First-principles data

According to PBEsol, CsAuH3 (I4/mmm) has a volume of 17 Å^3/atom.
According to PET-OMat-S (machine-learned potential), Cd2Zn2S3Te (R3m) has a volume of 25 Å^3/atom.
According to HSE06, Ag3TeSeS2F (Cm) has a volume of 25 Å^3/atom.
At the PET-OMat-S (machine-learned potential) level, PtPdCu2 (Fm-3m) shows a volume of 14 Å^3/atom.
According to MS1, wurtzite boron monoarsenide has a volume of 14 Å^3/atom. In experiments on BAs (F-43m), the volume is 13.63 Å³/atom (diffraction).
At the PBEsol level, NaLiMgTe2 (Cm) shows a volume of 28 Å^3/atom.
According to r²SCAN, SrCa5Sn10 (Amm2) has a volume of 29 Å^3/atom.
According to PBEsol, GaAl4N5 (I-4) has a volume of 11 Å^3/atom.
According to PBEsol, Sr3CaHf4Sb8 (R-3m) has a volume of 28 Å^3/atom.
According to MACE-MPA-0 (machine-learned potential), Pb2Bi2AsPO10 (P1) has a volume of 17 Å^3/atom.
According to PET-OMat-S (machine-learned potential), BaCaZnAs2 (Cmc2_1) has a volume of 27 Å^3/atom.
At the r²SCAN level, Ru2PdNi3GeSi2 (Amm2) shows a volume of 12 Å^3/atom.
At the HSE12s level, Nb3Pd2Al3 (P-62m) shows a volume of 17 Å^3/atom.
At the HSE12+SOC level, Pt3ZnPbSb (Amm2) shows a volume of 20 Å^3/atom.
At the PBEsol level, FeCo4Ni2 (R3m) shows a volume of 11 Å^3/atom.
According to rVV10, Hf3S2SeTe3 (P31m) has a volume of 28 Å^3/atom.
At the BEEF-vdW level, zinc orthosilicate (I-42m) shows a volume of 13 Å^3/atom. As measured, Zn2SiO4 (R-3) has a volume of 12.42 Å³/atom (diffraction).
According to HSE06, B1 neptunium monoantimonide has a volume of 30 Å^3/atom. Measurements on it find a volume of 30.58 Å³/atom (diffraction).
According to PBEsol, CoNi4 (C2/m) has a volume of 10 Å^3/atom.
At the r²SCAN+rVV10 level, KLiCrO4 (I-4) shows a volume of 17 Å^3/atom. Experimentally, KLiCrO4 (Pna21) has a volume of 15.01 Å³/atom (diffraction).
According to PBEsol, LaY2Ag6Al6 (Fmmm) has a volume of 20 Å^3/atom.
At the PBEsol level, NdNi2GeSb (P4/nmm) shows a volume of 18 Å^3/atom.
According to PET-OMat-S (machine-learned potential), Hf5NbFe4 (P4/mmm) has a volume of 16 Å^3/atom.
At the PBEsol level, LiBaBi (P4/nmm) shows a volume of 31 Å^3/atom.
According to r²SCAN, La3Rh2Ga3 (P-62m) (remark: doubtful: this method may have relaxed the cell to another structure than the given one) has a volume of 25 Å^3/atom.
At the rev-vdW-DF2 level, MnPd2O6 (P-31m) shows a volume of 11 Å^3/atom.
According to PET-OMat-S (machine-learned potential), SrScAgSSe2 (Cmcm) has a volume of 23 Å^3/atom.
According to PBEsol, BaMgAu2Zn2 (P-3m1) has a volume of 22 Å^3/atom.
At the r²SCAN level, B19 TiAu shows a volume of 17 Å^3/atom. In experiments on TiAu (Pm-3m), the volume is 17.23 Å³/atom (diffraction).
At the PET-OMat-S+D3(BJ) (machine-learned potential) level, MgAlSbTe (Cm) shows a volume of 31 Å^3/atom.
According to r²SCAN+D3(BJ), Sn2SiGeN4 (Cm) has a volume of 13 Å^3/atom.
According to PBEsol, HgGeS (P3m1) has a volume of 24 Å^3/atom.